Simulation summary

Crystal & Symmetry & System & Functional & Volume [Å³/atom] & measured \\
\hline
Sc$_{4}$As$_{2}$Se$_{3}$ & C2/m & - & HSE06 hybrid DFT & 23.2 & - \\
wolframite-type GaTaO$_{4}$ & P2/c & -2% biaxial strain in the (010) plane & HSE06 hybrid DFT & 10.4 & - \\
InAl$_{3}$As$_{3}$Sb & Amm2 & - & HSE06 hybrid DFT & 25.7 & - \\
Ba$_{4}$AgGaO$_{6}$ & Cmcm & at 20 GPa & DFT (PBEsol) & 14.6 & - \\
CoAu7Si2 & I4/mmm & - & MACE-MPA-0 (machine-learned potential) & 17.7 & - \\
Ni$_{5}$Al$_{3}$ & P3m1 & spins ferromagnetic & optPBE-vdW & 12.5 & - \\
MgCdTe$_{2}$ & Cm & Cm order with 54% unlike pairs & DFT (PBEsol) & 33.8 & - \\
Fe$_{2}$NiAlC & P4/mmm & - & PET-OMat-S (machine-learned potential) & 10.6 & - \\
HgCdSTe & R3m & +1% biaxial strain in the (0001) plane & PET-OMat-S (machine-learned potential) & 32.0 & - \\
RbMg$_{2}$Zn$_{2}$As$_{3}$ & P-4m2 & - & AM05 & 23.9 & - \\
Cs3AuGe4 & Pmmn & - & MACE-MPA-0 (machine-learned potential) & 37.9 & volume = 35.69 Å³/atom (diffraction) \\
Nb$_{3}$Hf$_{2}$Ta$_{3}$C$_{8}$ & P2/m & - & DFT (PBEsol) & 11.2 & - \\
BaEu$_{2}$Cu$_{6}$Al$_{3}$ & C2/m & +2.4% biaxial strain in the (010) plane & PET-OMat-S (machine-learned potential) & 21.8 & - \\
Ga$_{3}$AlP$_{2}$As$_{2}$ & Fmm2 & +0.5% biaxial strain in the (100) plane & GFN1-xTB (tight binding) & 22.9 & - \\
BeCu2SiS4 & Aem2 & - & HSE06 hybrid DFT & 16.9 & - \\
Cs$_{2}$Cu$_{2}$HfTe$_{4}$ & C222 & - & MACE-MPA-0 (machine-learned potential) & 35.6 & - \\